First-principles data

Sc₄PSe₃ [Pm-3m, No. 221]
functional: WC
remark: doubtful
electronic density of states near the Fermi level (within about 0.2 eV): 0.473 states/eV per atom

HgCa₂NSb [P4/mmm, No. 123]
functional: HSE12
lowest zone-center optical phonon frequency (negative if imaginary): 29.56 cm⁻¹

ordered Ga₀.₅Al₀.₅Sb [Pmn2₁, No. 31]
functional: PET-OMat-S (machine-learned potential)
Debye temperature from elastic constants: 259.4 K

Pb2SSe [R-3m]
functional: r²SCAN
isotropic shear modulus μ (Hill approximation): 30.75 GPa
Hill-averaged Young's modulus: 77.71 GPa
C11: 93.69 GPa
C12: 29.18 GPa
C13: 41.81 GPa

beta-InSe [P63/mmc], +1% uniaxial strain along [11-20], other dimensions held
functional: TASK
calculated minimum direct band gap: 1.457 eV
measured: unstrained InSe (P63/mmc): band gap 1.27 eV (300 K, optical absorption)

tetragonal lead titanium oxide [P4mm, No. 99], -2.4% [100] uniaxial strain
functional: AM05
atomic volume: 12.9 Å³ per atom
measured: unstrained PbTiO3 (P4mm): volume 12.67 Å³/atom (158 K, diffraction)

CuNiIrBa [R3m, No. 160], +0.8% equibiaxial strain in (0001)
functional: HISS
calculated E_g: 0.00 eV

niobium tetrafluoride [I4/mmm, No. 139], +1% [100] uniaxial strain
functional: r²SCAN+rVV10
lowest zone-center optical phonon frequency (negative if imaginary): 68.10 cm⁻¹